| Compound | Symmetry | Case | Theory | Remark | Result | lab value |
|---|---|---|---|---|---|---|
| MoPt2-type VPt2 | Immm, #71 | - | DFT (r2SCAN) | - | atomic volume 14.4 Å³ per atom | volume 14.39 Å³/atom (diffraction) |
| ZrTa2N | P4/nmm, #129 | - | DFT (LDA) | doubtful: it includes the strain energy of another functional's geometry | formation energy from the elements -1.04 eV atom⁻¹ | - |
| NbWFe2Co8 | P-4m2, #115 | superlattice with a 1 + 1 repeat | DFT (PBEsol) | - | net magnetic moment μ 0.98 μ_B/atom | - |
| LiCoIrSi | F-43m | 1 + 1 superlattice | HSE12s | - | atomic volume 10.9 Å³ per atom | - |
| Zr2CuRh | Cmmm, #65 | superlattice with a 1 + 1 repeat | MACE-MPA-0 (machine-learned potential) | - | bulk modulus K 125 GPa | - |
| Sc2Ag2Cu2InGa | P-4m2, #115 | superlattice with a 1 + 1 repeat | DFT (r2SCAN) | - | atomic volume 16.9 Å³ per atom | - |
| MoWGe4 | Cmme, #67 | superlattice with a 2 + 2 repeat | r2SCAN-L | - | calculated E_gap 0.00 eV | - |
| TaPt3 | P-6m2, #187 | - | MACE-MPA-0 (machine-learned potential) | - | elastic stiffness c44 32.10 GPa; maximum phonon frequency at Γ (simulation cell) 183.0 cm^-1; Poisson's ratio (Hill) 0.401; polycrystalline longitudinal sound velocity 3.845 km s⁻¹; shear sound speed (polycrystalline) 1.563 km s⁻¹; Debye temperature (elastic) 208.3 K | - |
| SnGeO4 | I-4m2, #119 | superlattice with a 1 + 1 repeat | DFT (PBEsol) | - | average ε∞ 4.192; mean long-wavelength refractive index 2.047 | - |
| PdPtSi | P4/nmm, #129 | superlattice with a 1 + 1 repeat | PET-OMat-S (machine-learned potential) | - | formation energy from the elements -0.69 eV atom⁻¹ | - |
| CoIn2 | P4/mmm, #123 | - | SevenNet-0 (machine-learned potential) | - | atomic volume 19.7 Å³ per atom | CoIn2 (Fddd): volume 18.46 Å³/atom (diffraction) |
| MnIrPt2 | P4/mmm, #123 | - | DFT (PBEsol) | not the ground state | modulus of rigidity (Hill average) 141.9 GPa; E_VRH 363.5 GPa; elastic stiffness c11 411.6 GPa; elastic stiffness c12 211.4 GPa; elastic stiffness c13 203.9 GPa; elastic stiffness c33 427.1 GPa | - |
| BaAgBi | P63/mmc, #194 | - | DFT (PBEsol) | - | formation energy from the elements -0.67 eV atom⁻¹ | - |
| germanium diselenide | I-42d, #122 | - | SCAN | - | formation energy from the elements -0.28 eV atom⁻¹ | GeSe2 (phase not stated): formation enthalpy -93.2 kJ/mol, or -0.32198 eV/atom (298.15 K) |
| HfTiNb4 | Amm2, #38 | superlattice with a 1 + 1 repeat | hybrid DFT (HSE06) | - | formation energy from the elements 0.10 eV atom⁻¹ | - |
| SrCaO2 | R-3m | 2 + 2 superlattice | DFT (r2SCAN) | - | formation energy from the elements -3.10 eV atom⁻¹ | - |